At the revTPSS level, sinoite (disilicon dinitride oxide) shows an elastic constant C33 of 306 GPa, an elastic constant C44 of 134 GPa and an elastic constant C66 of 74.7 GPa.
According to revPBE, tetragonal Hf₃Si₂ [P4/mbm] has a formation energy of -0.78 eV/atom.
At the RPBE level, rhombohedral dicalcium nitride [R-3m] shows an isotropic shear modulus of 14.2 GPa, an isotropic Young's modulus of 37.2 GPa, an isotropic Poisson's ratio of 0.308, an elastic constant C11 of 94.7 GPa, an elastic constant C12 of 26.5 GPa and an elastic constant C13 of 4.5 GPa.
At the rev-vdW-DF2 level, alpha-nickel monosulfide [P6₃/mmc] shows a lattice constant a of 3.437 Å and a lattice constant c of 5.168 Å. In the lab, NiS (P63/mmc) shows a = 3.428, c = 5.34 Å (B8 (NiAs type)).
At the r2SCAN level, anti-CdI2-type tantalum hemicarbide shows a lattice constant a of 3.109 Å and a lattice constant c of 4.941 Å. Measurements on Ta2C (P-3m1) find a = 3.1, c = 4.94 Å (CdI2 type (C6)).
According to HSEsol, rock-salt calcium sulphide (remark: without LO-TO splitting) has a highest zone-center phonon of 235 cm-1. In the lab, it shows a highest zone-centre phonon of 229 cm⁻¹ (single crystal, infrared reflection).
At the revTPSS level, orthorhombic iridium sesquisulfide [Pbcn] shows a calculated least direct gap of 1.03 eV.
At the r²SCAN+D4 level, triclinic FeGe(OH)₆ [P1] shows an isotropic shear modulus of 52.7 GPa, an isotropic Young's modulus of 132 GPa and an isotropic Poisson's ratio of 0.251.
At the HSEsol level, TiMn2 [P63/mmc] shows a spin moment of Ti of 0.94 μB and a spin moment of Mn of 3.84 μB.
According to LAK, Th7Rh3 [P63mc] has a formation energy of -0.64 eV/atom. In experiments on Th7Rh3 (P63mc), the formation enthalpy is -757.3 kJ/mol (hexagonal, 298 K).
According to PBE, tetragonal V₅Ge₃ [I4/mcm] has a lattice constant a of 9.576 Å and a lattice constant c of 4.843 Å. Experiment gives it a = 9.55, c = 4.83 Å (W5Si3 type).
At the PBE+D3 level, calcite-type ferric borate (remark: D3 may have made this false; the highest of several in any direction) shows a LO phonon at Γ of 1256 cm⁻¹.
At the BLYP level, RDP (RDP) [I-42d] shows a volume of 14.2 Å³/atom. When RbH2PO4 (Fdd2) is measured, the volume is 13.04 Å³/atom (diffraction).
According to PBE0, orthorhombic cobalt monoboride [Pnma] has a volume of 7.4 Å³/atom. In the lab, it shows a volume of 7.86 Å³/atom (diffraction).
According to OFR2, cubic Laves phase LuFe₂ has a lattice constant a of 7.049 Å. In experiments on LuFe2 (Fd-3m), a = 7.222 Å (C15 Cu2Mg type).
According to BEEF-vdW, cubic cesium tin trichloride has a formation energy of -1.63 eV/atom.
According to PBE0, monoclinic Ba₃V₄O₁₃ [C2/c] has a volume of 17.1 Å³/atom. Experiment gives it a volume of 16.68 Å³/atom (diffraction).
At the revPBE level, half-Heusler HfCoSb [F-43m] shows a volume of 18.9 Å³/atom.
According to PBE+D3, orthorhombic Cs₂HgSn₃Se₈ [P2₁2₁2₁] has a formation energy of -0.59 eV/atom.
According to r²SCAN with spin-orbit coupling, BiCu3S3 [P212121] (on the r2SCAN structure) has a calculated band gap of 0.61 eV. In the lab, BiCu3S3 (P212121) shows a band gap of 1.2 eV (wittichenite).
At the r²SCAN+rVV10 level, monoclinic Sr₂InNbO₆ [P2₁/c] shows a lattice constant a of 5.720 Å, a lattice constant b of 5.750 Å, a lattice constant c of 9.918 Å and a cell angle β of 125.31 degrees. Experimentally, it has a = 5.735, b = 5.742 Å (neutron powder diffraction, on the paper's own axes).
According to MS2, FeB-type hafnium monosilicide has a formation energy of -0.74 eV/atom. In the lab, it shows a formation enthalpy of -142.26 kJ/mol.
At the revPBE+D3 level, triclinic copper(II) tungstate shows a calculated least direct gap of 0.68 eV.
According to rev-vdW-DF2, L12 FePd₃ has a spin moment of Fe of 3.30 μB and a spin moment of Pd of 0.35 μB. When it is measured, the ordered moment is 3 μB (for Fe, a preliminary value, reduced to 0 K, by neutron diffraction, on an ordered as-cast sample) and the ordered moment is 0.35 μB (AuCu3 type, for Pd).